[r2SCAN] As2 In5 Sb3 (Imm2), (001) in-plane biaxial strain of -3%: unit-cell edge length a = 4.378 Å, lattice constant b = 21.91 Å, c-axis length = 6.557 Å, ρ_calc = 5.750 g/cm3, mean nearest-neighbor separation = 2.698 Å, shortest bond length from In to its first coordination sphere = 2.634 Å
[r2SCAN] Ga2 V2 Y1 (I4/mmm), under an applied pressure of 20 GPa: unit-cell edge length a = 3.634 Å, c-axis length = 11.60 Å, ρ_calc = 7.158 g/cm3, mean nearest-neighbor separation = 2.525 Å, shortest bond length from Ga to its first coordination sphere = 2.407 Å, maximum first-shell Ga–neighbour separation r_max = 2.486 Å
[HSE06] RbKAuAs (Ama2): unit-cell edge length a = 6.470 Å, lattice constant b = 7.687 Å, c-axis length = 10.30 Å, ρ_calc = 5.142 g/cm3, mean nearest-neighbor separation = 2.983 Å
[r2SCAN] TaW2Mo (Pm): unit-cell edge length a = 2.772 Å, lattice constant b = 4.501 Å, c-axis length = 5.295 Å, ρ_calc = 16.46 g/cm3, mean nearest-neighbor separation = 2.752 Å, lattice angle β of the conventional cell = 100.1 deg
[r2SCAN] Sr₃Bi₂ (tristrontium dibismuthide) (R-3): unit-cell edge length a = 9.934 Å, c-axis length = 21.31 Å, ρ_calc = 5.588 g/cm3, mean nearest-neighbor separation = 3.360 Å
[r2SCAN] rock-salt cadmium selenide: unit-cell edge length a = 5.686 Å, ρ_calc = 6.917 g/cm3, mean nearest-neighbor separation = 2.843 Å, average nearest-neighbor distance around Cd (CN = 6) = 2.843 Å; vs experiment: CdSe (P63mc): density = 5.66 g/cm³
[r2SCAN] Mg₂Si (magnesium silicide) (Fm-3m): unit-cell edge length a = 6.328 Å, ρ_calc = 2.011 g/cm3, mean nearest-neighbor separation = 2.740 Å, average nearest-neighbor distance around Mg (CN = 4) = 2.740 Å; vs experiment: a = 6.34 Å (antifluorite), density = 1.94 g/cm³ (cubic, 298 K)
[r2SCAN] Ta2NbCN2 (Pm): unit-cell edge length a = 5.203 Å, lattice constant b = 2.927 Å, c-axis length = 5.279 Å, ρ_calc = 11.73 g/cm3, mean nearest-neighbor separation = 2.089 Å, average nearest-neighbor distance around Nb (CN = 6) = 2.196 Å
[PBEsol] Ga1 I5 K4 (I4): unit-cell edge length a = 10.91 Å, c-axis length = 6.925 Å, ρ_calc = 3.470 g/cm3, mean nearest-neighbor separation = 3.326 Å, average nearest-neighbor distance around K (CN = 6) = 3.481 Å
[r2SCAN] S3 Sb1 Tl3 (R3m): unit-cell edge length a = 9.676 Å, c-axis length = 7.511 Å, ρ_calc = 6.798 g/cm3, mean nearest-neighbor separation = 2.698 Å; vs experiment: a = 9.519, c = 7.364 Å (diffraction)
[r2SCAN] Pb4 S1 Se3 (Pmmm): unit-cell edge length a = 4.327 Å, lattice constant b = 6.146 Å, c-axis length = 8.659 Å, ρ_calc = 7.915 g/cm3, mean nearest-neighbor separation = 3.044 Å
[HSE06+D3] CuNCO (Cmcm) (remark: doubtful: two programs disagree under rVV10): unit-cell edge length a = 4.093 Å
[r2SCAN] HfTi2SiC4 (P3m1): unit-cell edge length a = 3.368 Å, c-axis length = 10.61 Å, ρ_calc = 5.585 g/cm3, mean nearest-neighbor separation = 1.987 Å, shortest bond length from Si to its first coordination sphere = 1.850 Å, maximum first-shell Si–neighbour separation r_max = 2.012 Å
[r2SCAN] Cs1 K1 Li2 Se4 Zr1 (P2), -1% [100] uniaxial strain: unit-cell edge length a = 6.275 Å, lattice constant b = 6.316 Å, c-axis length = 7.543 Å, ρ_calc = 3.546 g/cm3, mean nearest-neighbor separation = 2.791 Å, shortest bond length from K to its first coordination sphere = 3.540 Å
[PBEsol] MgAu2ZnGa (P3m1): unit-cell edge length a = 4.503 Å, c-axis length = 5.134 Å, ρ_calc = 10.19 g/cm3, mean nearest-neighbor separation = 2.549 Å
[HSE06] F6 Fr1 Os1 (R-3m): unit-cell edge length a = 8.266 Å, c-axis length = 8.398 Å, ρ_calc = 5.285 g/cm3, mean nearest-neighbor separation = 2.053 Å, shortest bond length from F to its first coordination sphere = 1.880 Å, maximum first-shell F–neighbour separation r_max = 1.880 Å